Simulation summary

We ran vdW-DF-C09 on Mg2Ir2Al in Immm (remark: doubtful: it includes the strain energy of another functional's geometry) and found that its energy of formation is -0.45 eV/atom.
We ran M05-2X on BBiCaO4 in C2/m, monoclinic and found that its calculated band gap is 8.04 eV.
We ran DFT (PBEsol) on N6Nb5Zr in P-6m2, hexagonal and found that its density of states within about 0.4 eV of the Fermi level is 0.252 states/eV per atom.
When AgIn2Sr in R3m, rhombohedral is calculated with r2SCAN meta-GGA, the phonon-limited resistivity at 300 K is 23.5 μΩ cm.
We ran r2SCAN meta-GGA on AsCu3Te4 in I-42m, tetragonal (+2% uniaxial strain parallel to [100]) and found that its lattice constant c is 11.75 Å, its density is 6.048 g/cm³, its mean distance to the nearest neighbour is 2.565 Å, its shortest distance from Cu to its first shell of neighbours is 2.542 Å, its longest distance from Cu to its first shell of neighbours is 2.568 Å and its mean transverse strain is -0.745 %.
We ran optB88-vdW on LaZn in Imma, orthorhombic and found that its density of states within about 0.2 eV of the Fermi level is 0.772 states/eV per atom and its mean Fermi velocity is 4.083 10⁵ m/s.
When MgPb2S2Se in I4/mmm is calculated with MGGAC, the hole mass (harmonic mean over directions) is 0.519 m_e and the median energy of the optical transitions is 4.332 eV.
When Ir4P4STe3 in R3, rhombohedral (ε_biax = +3% in the (0001) plane, all other strains zero) is calculated with HSE06 hybrid DFT, the calculated smallest direct gap is 2.054 eV, the energy relative to the unstrained cell is 36.78 meV/atom and the mean in-plane stress, positive in tension is 10.39 GPa.
When RuCu2Al3 in P4/mmm is calculated with AM05, the density of states within about 0.2 eV of the Fermi level is 0.197 states/eV per atom.
When AlRuTi in I4mm, tetragonal is calculated with DFT-LDA, the density of states within about 0.4 eV of the Fermi level is 0.923 states/eV per atom and the largest spin moment on one atom is 0.000 μB.
We ran DFT (PBEsol) on GaIn2N4Y in P-42m, tetragonal and found that its hole mass (harmonic mean over directions) is 1.157 m_e, its shear modulus (Hill average) is 45.67 GPa, its Young's modulus (Hill average) is 123.4 GPa, its elastic constant C11 is 182.8 GPa and its elastic constant C12 is 119.0 GPa.
When Ga4BAs5 in I-4m2 (+2% uniaxial strain along [100]) is calculated with r2SCAN meta-GGA, the calculated band gap is 0.63 eV.
When AlGa3N3P in Pm, monoclinic is calculated with HSE06 hybrid DFT (remark: doubtful), the energy of formation is -0.53 eV/atom.
We ran DFT (PBEsol) on BaCdOPo in P6_3mc, hexagonal (ε_biax = +2.25% in the (10-10) plane, all other strains zero) and found that its energy relative to the unstrained cell is 7.157 meV/atom and its mean in-plane stress, positive in tension is 1.674 GPa.
We ran DFT (PBEsol) on NbVN2 in Pmm2 (1 + 1 superlattice) and found that its energy of formation is -1.28 eV/atom.
We ran PET-OMat-S (machine-learned potential) on Nb4Rh4BiSb3 in P-43m and found that its volume is 20.4 Å³/atom.
We ran PET-OMat-S (machine-learned potential) on Al3AsInP3 in P3m1, trigonal (remark: without LO-TO splitting) and found that its top optical phonon is 443 cm-1.
We ran PBEsol+DMFT on NiAuPb2 in P-3m1 and found that its largest lasting moment of a d shell in the paramagnet is 0.104 μB, its largest instantaneous moment of a d shell is 0.972 μB and its mass enhancement of the quasiparticles is 1.234.
When HgMn3Te4 in R3m, rhombohedral is calculated with MACE-MPA-0 (machine-learned potential) (remark: not the ground state), the energy of formation is -0.15 eV/atom.
We ran r2SCAN meta-GGA on AuKO2 in Cmcm, orthorhombic (ε_biax = -0.75% in the (001) plane) and found that its static permittivity is 5.9.
We ran HSE06+BSE on CN2O2Y2 in P-3m1, trigonal (ε_biax = +1.5% in the (0001) plane) and found that its binding energy of the lowest direct exciton is 0.694 eV and its refractive index at 589 nm with excitons is 2.051.
We ran DFT (PBEsol) on Ag3NbO4 in Imm2, orthorhombic (remark: without LO-TO splitting) and found that its top optical phonon is 844 cm-1.
We ran HSE06 hybrid DFT on GaKSe2 in I4/mcm, tetragonal (remark: without LO-TO splitting) and found that its top optical phonon is 278 cm-1.
When BPd3Zr in Pm-3m, cubic is calculated with HSE06 hybrid DFT, the energy of formation is -0.44 eV/atom.
When GaHfMgZn in Pmmm, orthorhombic is calculated with HSE06 hybrid DFT, the volume is 17.6 Å³/atom.
In experiments on HK (Fm-3m), the volume is 23.15 Å³/atom (diffraction). When HK in P6_3/mmc, hexagonal is calculated with DFT-LDA, the volume is 20.4 Å³/atom.
When BaPd2Si in R-3m, rhombohedral is calculated with DFT (PBEsol) (remark: doubtful), the Drude plasma energy (along c) is 2.081 eV.
We ran optB88-vdW on GaSbSnTe4 in R3m, rhombohedral (remark: doubtful: it includes the strain energy of another functional's geometry) and found that its energy of formation is -0.17 eV/atom.
We ran SevenNet-0 (machine-learned potential) on Hf4ZnInN2 in P-6m2 and found that its energy of formation is -1.04 eV/atom.
When Br2O2Sr2Zn in C2/m, monoclinic is calculated with DFT (PBEsol), the mean electron mass is 0.35 m_e.
When Si5C3Ge2 in I-4m2 (+0.8% biaxial strain in the (001) plane) is calculated with optB88-vdW, the density of states within about 0.2 eV of the Fermi level is 0.159 states/eV per atom.
When TaPdAl in I4mm is calculated with SOGGA, the resistivity times mean free path, ρλ (in the basal plane) is 14.37 10⁻¹⁶ Ω m² and the resistivity times mean free path, ρλ (along c) is 25.54 10⁻¹⁶ Ω m².